Computed values

Zn₂Sn₂Sb₃P [C2, No. 5], Na in an interstitial position / r²SCAN+rVV10 / V(host + one Na atom) − V(host): 24.3 Å³ / change in total magnetic moment of the cell on adding one Na atom: 0.00 Bohr magnetons
Ruddlesden–Popper NaNdTiO₄ [P4/nmm, No. 129] / DFT-r2SCAN (remark: 4f levels left out) / calculated minimum direct energy gap: 3.13 eV
CsBa2Nb3O10 [P4/mmm] / a learned potential, harmonic, on a structure that the potential relaxed and DFT didn't / MLIP-predicted lowest ω_opt(Γ) (< 0 if imaginary): 23 1/cm / maximum phonon frequency at Γ from a machine-learned interatomic potential (no NAC): 957 1/cm / minimum phonon frequency over cell-doubling q-points with a machine-learned interatomic potential (negative values denote imaginary frequencies): -54 1/cm / imaginary soft-mode frequency from an ML potential (most negative value, 0 if none): -54 1/cm / highest phonon frequency from a machine-learned interatomic potential: 957 1/cm
Zr₄BC₃ [Pm-3m, No. 221], no spin / DFT-r2SCAN / formation enthalpy: -0.84 eV atom⁻¹
Cs2MnCl6 [Fm-3m] / r²SCAN+U+rVV10 / bulk modulus K: 16 GPa
V₅Ir [Cmmm, No. 65] / DFT-r2SCAN / formation enthalpy: -0.36 eV atom⁻¹
ScHf₆N (3 1 2) [C2/c, No. 15] / DFT-r2SCAN / surface energy σ: 1.95 J/m²
Sn₂SiSe₆ [Ibam, No. 72] / G0W0 with the Bethe-Salpeter equation (from r²SCAN) (remark: estimated for the indirect exciton, with the direct one at 2.26 eV) / calculated optical band gap (G0W0-BSE): 2.03 eV
Sc₄CuS₂ [P6₃/mmc, No. 194] / DFT-r2SCAN (remark: the magnetic order is undecided) / magnetic moment: 0.00 μB/atom
Ce₃Zr₅O₁₆ [C222, No. 21] / DFT-r2SCAN / formation enthalpy: -3.69 eV atom⁻¹
Ba₂W₂N₅ [P2₁/c, No. 14] / DFT-r2SCAN / cell volume per atom: 18.6 Å³/atom
CuMg₂InSe₄ [Cm, No. 8] / DFT-HSE06 / calculated minimum direct energy gap: 1.03 eV
SrAlSiN₃ [P2₁, No. 4] / PBEsol ΔSCF, scaled to measurement / estimated energy of the first Ce³⁺ 4f–5d absorption band: 2.95 eV
CaYO₂(O₂) [Cm, No. 8] / r²SCAN, with HSE06's ε∞ / max. Gamma-point phonon frequency (incl. LO/TO splitting): 1199 1/cm
MnMo₃Sb₄O₄F₃₆ [P1, No. 1] / DFT-HSE06 / calculated minimum direct energy gap: 2.96 eV
Ag₁₆Zn₈CrSn₇Te₈S₂₄ (1 1 0) [Cm, No. 8] / r²SCAN+rVV10 / surface energy σ: 0.62 J/m²
ZrOTe [P4/nmm, No. 129] / HSE06+D3 / cell volume per atom: 18.4 Å³/atom
Ge₅TeSe₄ [C2/m, No. 12] / r²SCAN+rVV10 / formation enthalpy: -0.13 eV atom⁻¹
xenotime ErPO₄ / DFT-HSE06 (remark: 4f levels left out) / calculated energy gap: 8.10 eV
ZnBe₂Te₃ [Cc, No. 9] / DFT-HSE06 / magnetic moment: 0.00 μB/atom
TaGe2 [P6222] / DFT-r2SCAN / magnetic moment: 0.00 μB/atom
HoFeO₃ [Pnma, No. 62] / DFT-HSE06 (remark: 4f levels left out) / calculated energy gap: 3.65 eV; vs expt.: optical gap = 2.07 eV (taking the gap as direct, at room temperature, from a Tauc plot of absorbance, on a polycrystal)
Si₆₄O [R-3m, No. 166], no spin / DFT-r2SCAN / ρ: 2.31 g cm⁻³ / cohesive energy (E_coh): 4.68 eV atom⁻¹
SrGa₂As₂ [P6₃/mmc, No. 194] / DFT-HSE06 / calculated minimum direct energy gap: 0.35 eV / calculated fundamental gap including spin–orbit effects: 0.34 eV
LuFe₂Co [R-3m, No. 166] / DFT-r2SCAN / maximum local magnetic moment: 2.70 Bohr magnetons / magnetization: 1.18 T / abs(P(EF)): 29 % / FM stabilisation energy against the most favourable competing order: 103 meV per magnetic atom
TlLa₂CuW₄O₁₆ [P1, No. 1] / DFT-HSE06 / calculated energy gap: 3.24 eV
GeI2F2 [C2/c] / r²SCAN+rVV10 / ρ: 4.36 g cm⁻³ / energy relative to competing phases: 15 meV/atom / cohesive energy (E_coh): 3.17 eV atom⁻¹
Ag₂MgGeO₄ [I-4, No. 82] / DFT-r2SCAN / calculated minimum direct energy gap: 1.00 eV
Mn2FeAl3 [P4/mmm] / DFT-r2SCAN / rigidity modulus: 79 GPa / Young modulus: 195 GPa
Mg₂Ti₃O₈ [P6₃mc, No. 186] / r²SCAN+rVV10 / cell volume per atom: 10.8 Å³/atom
Ti₂WIn (1 1 1) [Fm-3m, No. 225] / DFT-r2SCAN / work function φ: 4.02 eV
Y₄HfN₅ [Immm, No. 71] / DFT-r2SCAN / rigidity modulus: 142 GPa / Young modulus: 340 GPa